First-principles data

HfZrCu2Ga2 (space group P-6m2) (P-6m2 order with 25% unlike pairs) was studied in HISS, where its computed band gap equals 0.00 eV. Pt2La8Se2TeS3 (space group #12) ((100) biaxial strain, ε = -2.25%) was studied in MVS, where its computed band gap equals 0.00 eV. Within PBEsol+DMFT, Ag8VTi5 (space group #65) (remark: not the ground state) is found to have a computed band gap of 0.00 eV. thortveitite-type scandium pyrogermanate (space group #12) was studied in r2SCAN50, where its computed band gap equals 9.82 eV. HoSeH (space group P-6m2) was studied in LDA (remark: not the ground state), where its computed band gap equals 0.00 eV. Zn4PbSSe4 (space group #119) was studied in WC, where its computed band gap equals 0.94 eV. Within GGA-PBEsol, zirconium monophosphide (ZrP) (space group #194) is found to have a computed band gap of 0.00 eV. Within TPSS, NbTaO5 (space group #6) ((001) biaxial strain, ε = +2.4%) is found to have a computed band gap of 1.62 eV. SnZnBr6 (space group #148) was studied in HSE, where its computed band gap equals 1.82 eV. Within r2SCAN+rVV10, GaCr6P (space group #200) is found to have a computed band gap of 0.00 eV. Cu2Gd (space group #74) ((001) biaxial strain, ε = -1.5%) was studied in HSE, where its computed band gap equals 0.00 eV. Within HSE, Sn2SrTe3 (space group #71) is found to have a computed band gap of 0.91 eV. Ge5Si2C7 (space group #160) was studied in rev-vdW-DF2, where its computed band gap equals 0.00 eV. mercurous iodide (HgI) (space group #139) (under 0.5 GPa pressure) was studied in DD-RSH-CAM, where its computed band gap equals 2.36 eV. Measurements on HgI (I4/mmm) find a band gap of 2.37 eV (at 300 K, by optical absorption, on a single crystal). CuMn5Ge2 (space group #38) (-3% uniaxial deformation along [010]) was studied in HSE, where its computed band gap equals 0.00 eV. ZrHf4S10 (space group #12) (sheared by +4.5% between the [010] and [001] axes) was studied in LDA, where its computed band gap equals 0.76 eV.